Simulation summary

With SevenNet-l3i5 (machine-learned potential), we obtain for Al3Te2S (I4/mmm) (at p = 3 GPa) a cell volume per atom of 21 Å³/atom. With LDA, we obtain for Al2PCl (R-3m) (on the lattice of In2PCl) a calculated bandgap of 0.0 eV. With r2SCAN, we obtain for TaNb3S8 (P2/m) (+1.5% biaxial strain in the (001) plane) a near-Fermi-level density of states (DOS, window half-width ≈ 0.4 eV) of 0.544 states/eV per atom. Calculations on Ti (Fm-3m) with PBEsol yield a near-Fermi-level density of states (DOS, window half-width ≈ 0.2 eV) of 1.651 states/eV per atom and a mean Fermi speed of 3.553 10⁵ m/s. Calculations on MgFBr (P63/mmc) (uniaxial strain ε = -1.2% along [1-100]) with LAK yield a hole eff. mass (directional harmonic avg.) of 1.585 m_0, a strain energy of 0.075 meV/atom and a tension-positive uniaxial stress of -0.030 GPa. With PBEsol, we obtain for Sr2SeSO2 (Cc) ((001) in-plane biaxial strain of +1%) a CBM effective mass of 0.76 m_0. With WC, we obtain for Hg3Zn3SeTe5 (P3m1) (+0.5% biaxial strain in the (0001) plane) a cell volume per atom of 30 Å³/atom. Calculations on GeZnTe2 (I4/mcm) (constrained to the SnZnTe2 lattice) with PBEsol yield a ⟨dNN⟩ of 2.907 Å and a ⟨d⟩ from the Ge site to its 4 NNs of 2.780 Å. Calculations on SrCaV4O8 (Imm2) with PBE+U yield a magnetic moment of 0.6 μB per atom. Calculations on Ca7La (P-6m2) ((0001) in-plane biaxial strain of -1%) with WC yield a near-Fermi-level density of states (DOS, window half-width ≈ 0.2 eV) of 1.557 states/eV per atom, a strain energy of 1.291 meV/atom and an avg. in-plane stress (+ = tension) of -0.586 GPa. With PBEsol, we obtain for trigonal Te (P3121) a cell volume per atom of 32 Å³/atom. Experiment gives Te (P3121) a volume of 33.99 Å³/atom (diffraction). Calculations on B5N4P (R3m) (-1.5% biaxial strain in the (0001) plane) with PET-MAD-S 1.6 (machine-learned potential) yield a cell volume per atom of 7 Å³/atom.